With PBE+D3(BJ), we obtain for NbW3Se8 (Imm2) (+1% biaxial strain in the (010) plane) a lattice constant a of 3.351 Å, a lattice constant b of 25.23 Å, a lattice constant c of 5.803 Å, a density of 8.639 g/cm³, a mean distance to the nearest neighbour of 2.548 Å and a shortest distance from Se to its first shell of neighbours of 2.536 Å.

With DFT (PBEsol), we obtain for CuBS2 (No. 122) (biaxially strained by +0.5% in the (001) plane) a lattice constant a of 4.963 Å, a lattice constant c of 8.974 Å, a density of 4.162 g/cm³, a mean distance to the nearest neighbour of 2.016 Å, a shortest distance from S to its first shell of neighbours of 1.940 Å and a longest distance from S to its first shell of neighbours of 1.940 Å. Experimentally, unstrained CuBS2 (I-42d) has a = 5.044, c = 8.947 Å (powder X-ray diffraction).

Calculations on TiZrHfSiO8 (No. 119) with DFT (PBE) yield a lattice constant a of 6.744 Å, a lattice constant c of 6.214 Å, a density of 5.566 g/cm³, a mean distance to the nearest neighbour of 1.794 Å, a shortest distance from Ti to its first shell of neighbours of 1.801 Å and a longest distance from Ti to its first shell of neighbours of 1.801 Å.

With DFT (PBE), we obtain for Li2LaIn (Fm-3m) a lattice constant a of 7.128 Å, a density of 4.907 g/cm³ and a mean distance to the nearest neighbour of 3.087 Å.

Calculations on PbGeCSi (No. 156) (biaxially strained by -1.2% in the (0001) plane) with DFT (PBEsol) yield a lattice constant a of 3.773 Å, a lattice constant c of 12.59 Å, a density of 6.850 g/cm³, a mean distance to the nearest neighbour of 2.208 Å, a shortest distance from C to its first shell of neighbours of 1.875 Å and a longest distance from C to its first shell of neighbours of 2.306 Å.

With DFT (PBEsol), we obtain for strontium titanate (SrTiO3) (No. 127) (biaxially strained by -1.6% in the (110) plane) a lattice constant a of 5.494 Å, a lattice constant c of 3.834 Å, a density of 5.269 g/cm³, a mean distance to the nearest neighbour of 2.086 Å, a shortest distance from O to its first shell of neighbours of 1.917 Å and a longest distance from O to its first shell of neighbours of 1.967 Å. When unstrained SrTiO3 (Pm-3m) is measured, the density is 5.13 g/cm³ (synthetic).

With DFT (PBEsol), we obtain for ThSb2 (P4/nmm) (+0.75% biaxial strain in the (110) plane) a lattice constant a of 4.374 Å, a lattice constant c of 9.066 Å, a density of 9.106 g/cm³, a mean distance to the nearest neighbour of 3.142 Å, a shortest distance from Sb to its first shell of neighbours of 3.075 Å and a longest distance from Sb to its first shell of neighbours of 3.330 Å. In experiments on unstrained ThSb2 (Cu2Sb type (C38), P4/nmm), a = 4.353, c = 9.172 Å (X-ray diffraction).

Calculations on Li2InHg (Fm-3m) (at 2 GPa) with DFT (PBEsol) yield a lattice constant a of 6.479 Å, a density of 8.041 g/cm³, a mean distance to the nearest neighbour of 2.806 Å and a mean distance from the Hg site to its 8 nearest neighbours of 2.806 Å.